Computed values

At the PBE+D3(BJ) level, InGaAs2 (space group P3m1) shows a volume of 25.7 Å³ per atom.

At the DFT-r2SCAN level, Ti<sub>2</sub>Mo<sub>2</sub>CN (space group I-4m2, tetragonal) ((100)-plane biaxial strain: -1.2%) shows a volume of 12.5 Å³ per atom.

At the PET-OMat-S (machine-learned potential) level, BaSrZr<sub>2</sub>O<sub>6</sub> (barium strontium zirconium oxide) (space group Imm2, orthorhombic) (at 4 gigapascals) shows a volume of 14.3 Å³ per atom.

According to DFT-r2SCAN, cubic hafnia (space group Fm-3m, cubic) has a volume of 10.8 Å³ per atom. When it is measured, the volume is 11.15 Å³/atom (diffraction).

According to DFT-PBE, intermetallic RhCo<sub>2</sub>Ni (space group Pmm2, orthorhombic) has a volume of 11.9 Å³ per atom.

According to r2SCAN+D3(BJ), intermetallic Cu<sub>2</sub>AuIn (space group F-43m, cubic) (at 4 gigapascals) has a volume of 14.9 Å³ per atom.

At the DFT-PBE level, Hf<sub>2</sub>TiC<sub>3</sub> (hafnium titanium carbide) (space group P-3m1, trigonal) ((0001)-plane biaxial strain: +1.5%) shows a volume of 12.1 Å³ per atom.

At the DFT-PBEsol level, wurtzite lithium fluoride (space group P6<sub>3</sub>mc, hexagonal) shows a volume of 10.0 Å³ per atom. In experiments on LiF (Fm-3m), the volume is 8.17 Å³/atom (diffraction).

According to DFT-PBE, Li<sub>2</sub>AsPS<sub>6</sub> (space group Cm, monoclinic) ((100)-plane biaxial strain: +3%) has a volume of 23.7 Å³ per atom.

According to PET-OMAD-S (machine-learned potential), ScGa<sub>2</sub>AlO<sub>6</sub> (scandium gallium aluminum oxide) (space group R3, rhombohedral) (uniaxial strain ∥ [0001]: +1.2%) has a volume of 9.9 Å³ per atom.

According to PET-OMat-S (machine-learned potential), intermetallic PtCu<sub>2</sub>Al (space group R-3m, rhombohedral) has a volume of 13.3 Å³ per atom.

According to SevenNet-l3i5 (machine-learned potential), Mg14AgSb (space group P-6m2) (+1% uniaxial strain along [0001]) has a volume of 22.4 Å³ per atom.

According to DFT-r2SCAN, ScRuGe (scandium ruthenium germanide) (space group P-62m, hexagonal) ((0001)-plane biaxial strain: -1.2%) has a volume of 16.0 Å³ per atom.

According to DFT-PBEsol, magnesium nickel hydride (space group Cmmm, orthorhombic) has a volume of 9.0 Å³ per atom. Experimentally, Mg2NiH4 (C2/m) has a volume of 9.81 Å³/atom (diffraction).

According to RPBE, intermetallic LuIn<sub>2</sub>Ga (space group P4/mmm, tetragonal) (uniaxial strain ∥ [100]: -0.8%) has a volume of 23.6 Å³ per atom.

At the DFT-PBEsol level, Ag<sub>3</sub>AsSe<sub>3</sub> (space group R3c, rhombohedral) (at 1.5 gigapascals) shows a volume of 21.3 Å³ per atom. Experimentally, Ag3AsSe3 (R3c) at ambient pressure has a volume of 23.06 Å³/atom (diffraction).

According to DFT (LDA), sodium bismuth sulfide (space group R-3m, rhombohedral) ((0001)-plane biaxial strain: +2.25%) has a volume of 23.5 Å³ per atom.

According to DFT-PBEsol, InGaAlSb3 (space group Imm2) has a volume of 30.8 Å³ per atom.

At the DFT (LDA) level, InGa3Se2S2 (space group P3m1) (+2% biaxial strain in the (0001) plane) shows a volume of 23.9 Å³ per atom.

According to CHGNet 0.3.0+D3(BJ) (machine-learned potential), LaBiAl2O6 (space group R32) (-4.5% biaxial strain in the (0001) plane) has a volume of 10.3 Å³ per atom.

According to PET-OMat-S (machine-learned potential), InGaTeSe (space group P2/m, monoclinic) has a volume of 26.5 Å³ per atom.

According to EAM (force field), intermetallic FePtNi<sub>2</sub> (space group P2/m, monoclinic) ((010)-plane biaxial strain: +1.5%) has a volume of 11.8 Å³ per atom.

According to DFT-PBEsol, BaSr<sub>2</sub>Hf<sub>3</sub>O<sub>9</sub> (barium strontium hafnium oxide) (space group P4/mmm, tetragonal) has a volume of 13.9 Å³ per atom.

At the SevenNet-l3i5 (machine-learned potential) level, intermetallic PtAg<sub>3</sub> (space group Pm-3m, cubic) shows a volume of 17.3 Å³ per atom.